AgFeI4 in I-4
functional: HSE06
remark: not the ground state
largest spin moment on one atom: 3.844 μB

monoclinic HfPtS3Se in No. 8
functional: DSH
calculated smallest direct gap: 1.419 eV

cubic Sr2ScRuO6 in No. 225
functional: HSE06
remark: not the ground state
lowest optical phonon at the zone centre (negative if imaginary): -124.9 cm⁻¹

cubic NiGaSn in No. 216
functional: PBEsol
bulk modulus: 105 GPa

rhombohedral Ca2Co3Zn in No. 166
functional: PBEsol+DMFT
largest lasting moment of a d shell in the paramagnet: 0.807 μB
largest instantaneous moment of a d shell: 1.526 μB
mass enhancement of the quasiparticles: 2.745

monoclinic SbGa3Se4S2 in No. 8
functional: HSE06
density: 4.380 g/cm³
mean distance to the nearest neighbour: 2.379 Å
lattice constant a: 13.59 Å
lattice constant b: 3.823 Å
lattice constant c: 12.23 Å
β of the conventional cell: 121.9 °

orthorhombic B3NP2 in No. 44, +3.6% uniaxial strain along [001]
functional: PBEsol
energy relative to the unstrained cell: 14.45 meV/atom
uniaxial stress, positive in tension: 13.75 GPa

trigonal B3As2Sb in No. 156, -1.5% biaxial strain in the (10-10) plane
functional: PBEsol
remark: without LO-TO splitting
top optical phonon: 719 cm⁻¹

tetragonal Cs2MoOF5 in No. 107, -1.2% biaxial strain in the (001) plane
functional: LDA
volume: 18.1 Å³ per atom

trigonal Mo2SSe2Te in No. 156, on the lattice of Sn2SSe2Te
functional: rVV10
calculated band gap: 0.00 eV

TaVNi6 in Cmmm, +1% uniaxial strain along [100]
functional: r²SCAN+SOC
density of states within about 0.2 eV of the Fermi level: 0.525 states/eV per atom

orthorhombic MgCaZn3Te5 in No. 44
functional: SevenNet-l3i5 (machine-learned potential)
bulk modulus: 37 GPa

trigonal LiNbO3, +1% biaxial strain in the (11-20) plane, other dimensions held
functional: HSE06
lowest optical phonon at the zone centre (negative if imaginary): 150.7 cm⁻¹

Cu3SbSe4 in I-42m
functional: PBEsol
energy of formation: -0.15 eV per atom
measured: formation enthalpy = -178.6 kJ/mol (powder, 298 K, EMF)

orthorhombic TiRu3Al2 in No. 65
functional: BEEF-vdW
energy of formation: -0.73 eV per atom

orthorhombic BeHgCdTe3 in No. 44
functional: GAM
energy of formation: -0.02 eV per atom

rhombohedral Ca2ZnAl3 in No. 166
functional: r²SCAN+SOC
energy of formation: -0.35 eV per atom

orthorhombic YNi4Ga in No. 65, on the lattice of YNi4Si
functional: HISS
remark: without LO-TO splitting
top optical phonon: 343 cm⁻¹

SrLiSb in P-6m2, on the lattice of SrLiBi
functional: PBEsol
lowest optical phonon at the zone centre (negative if imaginary): 75.25 cm⁻¹

monoclinic Mg2Hf2AsP3 in No. 6, at 6 GPa
functional: HSE06
density of states within about 0.2 eV of the Fermi level: 0.110 states/eV per atom

monoclinic RhCuTe4 in No. 10, +0.8% uniaxial strain along [100]
functional: SevenNet-l3i5 (machine-learned potential)
energy relative to the unstrained cell: 0.185 meV/atom
uniaxial stress, positive in tension: 0.297 GPa

trigonal ZrSnPtS6 in No. 156, +0.75% shear strain between [1-100] and [0001]
functional: rev-vdW-DF2
energy relative to the unstrained cell: 0.047 meV/atom
shear stress: 0.099 GPa

monoclinic I in No. 13, +2% biaxial strain in the (001) plane
functional: rVV10
volume: 42.9 Å³ per atom
measured: unstrained I (Cmce): volume = 42.63 Å³/atom (diffraction)

orthorhombic Sn2GeSi in No. 42
functional: GFN1-xTB (tight binding)
remark: doubtful: it relaxed to a cell whose proportions differ from the given one's by over 8%
volume: 28.2 Å³ per atom

VNbWC3 in I4mm, +0.5% uniaxial strain along [100]
functional: r2SCAN
remark: without LO-TO splitting
top optical phonon: 754 cm⁻¹

NiRe2O8 in P-3m1, +3% biaxial strain in the (0001) plane, other dimensions held
functional: rVV10
net moment: 0.18 μB per atom

tetragonal LiYS2 in No. 122
functional: r2SCAN
static permittivity: 7.0

hexagonal LuC8 in No. 191, on the lattice of LaC8
functional: optB86b-vdW
calculated band gap: 0.00 eV

tetragonal LaCo2Sn2B in No. 123
functional: PBEsol
remark: doubtful: it relaxed to a cell whose proportions differ from the given one's by over 8%
density of states within about 0.2 eV of the Fermi level: 0.783 states/eV per atom
spin polarisation near the Fermi level: -53.71 %
shear modulus (Hill average): 62.54 GPa
Young's modulus (Hill average): 160.4 GPa
elastic constant C11: 242.0 GPa
elastic constant C12: 75.43 GPa

monoclinic Cs3BS2O in No. 6
functional: PBEsol
energy of formation: -1.37 eV per atom

orthorhombic Rb3NaCuI5 in No. 44
functional: r²SCAN+rVV10
remark: doubtful: the cell and its end members may not have kept one structure
energy of mixing from Rb3Na2I5 and Rb3Cu2I5 in the Immm structure: 24.16 meV/atom

orthorhombic MoAl2Cu in No. 47, on the lattice of MoPt2Cu
functional: HSE06
calculated band gap: 0.00 eV